First-principles data

In experiments on ErTaO4 (P2/c), the volume is 12.17 Å³/atom (diffraction). Calculations on M-type erbium orthotantalate with DFT-r2SCAN yield a mean atomic volume of 12.0 Å3/atom.
Calculations on Rb₄Y₃ScTe₈ (R3̄m) with r2SCAN+rVV10 yield a mean atomic volume of 36.0 Å3/atom.